DFT results

Compound & Space group & Functional & Remark & Cell volume per atom [Å3/atom] & measured \\
\hline
IrSr$_{4}$O$_{6}$ & R$\bar{3}$c & SevenNet-l3i5 (machine-learned potential) & - & 15 & volume = 14.79 Å³/atom (diffraction) \\
Bi$_{4}$STe$_{4}$Se & Cm & GFN1-xTB (tight binding) & - & 28 & - \\
Zn$_{2}$Ca$_{3}$Sr & P4mm & DFT (r2SCAN) & - & 32 & - \\
Cd$_{3}$TeSe$_{2}$ & C2 & DFT (PBEsol) & - & 27 & - \\
SnGe$_{4}$Se$_{2}$Te$_{3}$ & R3m & MACE-MPA-0 (machine-learned potential) & - & 27 & - \\
Ti$_{6}$C$_{2}$N & P4$_{2}$/mnm & DFT (PBEsol) & - & 13 & - \\
Rh4CoAl5 & P4/mmm & DFT (PBEsol) & - & 13 & - \\
Au$_{4}$KCs$_{3}$ & Im$\bar{3}$m & DFT (r2SCAN) & - & 37 & - \\
Hf$_{4}$Si$_{3}$Ge & Pm$\bar{3}$m & PET-OMAD-S (machine-learned potential) & - & 19 & - \\
GaCsSe$_{2}$ & C2/c & PET-MAD-S 1.6 (machine-learned potential) & - & 35 & - \\
Ni$_{4}$Pt$_{2}$Co$_{2}$Si$_{3}$Ge & I4mm & DFT (r2SCAN) & - & 12 & - \\
PtTi$_{2}$Zr$_{3}$ & Cmmm & EAM (force field) & doubtful: it relaxed to a cell whose proportions differ from the given one's by over 8% & 20 & - \\
Y8FeGa2 & C2/m & MACE-MPA-0 (machine-learned potential) & - & 26 & - \\
ZnAuPd$_{3}$ & C2/c & SevenNet-0 (machine-learned potential) & - & 16 & - \\
purple plague (AuAl$_{2}$) & Fm$\bar{3}$m & PET-OMat-S (machine-learned potential) & - & 18 & volume = 18.00 Å³/atom (diffraction) \\
WTi$_{2}$B$_{2}$ & P4/mbm & DFT (r2SCAN) & - & 11 & - \\